crystal & space group & system & method & remark & result & experiment \\
\hline
antifluorite Mg2Sn & Fm-3m & - & GGA-PBEsol & - & energy of formation -0.22 eV per atom & formation enthalpy -18.3 kcal/mol (298 K) \\
Bi1 Se4 Ta1 & Cmmm & - & MACE-MPA-0 (machine-learned potential) & - & lowest optical phonon at the zone centre (negative if imaginary) -59.80 cm⁻¹ & - \\
Al1 Ga3 O6 & Cm & - & revPBE & - & mean electron mass 0.27 electron masses & - \\
Ge2Si3 & C2/m & +1% biaxial strain in the (001) plane & GGA-PBEsol & - & calculated band gap 0.30 eV & - \\
Ca1 Li1 Mg2 & P4/mmm & +1.2% (001) biaxial strain & GGA-PBE & - & lowest optical phonon at the zone centre (negative if imaginary) 141.4 cm⁻¹ & - \\
Hf3 O8 Si1 & C2/m & +2% biaxial (010) strain at constant perpendicular cell length & MACE-MPA-0 (machine-learned potential) & - & energy relative to the unstrained cell 11.15 meV/atom; mean in-plane stress, positive in tension 7.452 GPa & - \\
N3 Sc2 Y1 & P-3m1 & - & r²SCAN & without LO-TO splitting & top optical phonon 634 cm⁻¹ & - \\
Cr1 Mo1 N2 & P-3m1 & - & r²SCAN & doubtful: it includes the strain energy of another functional's geometry & energy of formation -0.48 eV per atom & - \\
NaCl-type caesium hydride & - & - & rSCAN & - & volume 32.3 Å³ per atom & volume 32.40 Å³/atom (diffraction) \\
Cd2 S1 Se1 & P3m1 & at a pressure of 2 GPa & PBE+D4 & - & volume 26.0 Å³ per atom & - \\
CsCl-type LaMg & - & - & PET-OMAD-S (machine-learned potential) & without LO-TO splitting & top optical phonon 192 cm⁻¹ & - \\
B1 C2 Ge2 & I4/mmm & - & RPBE & - & calculated band gap 0.00 eV & - \\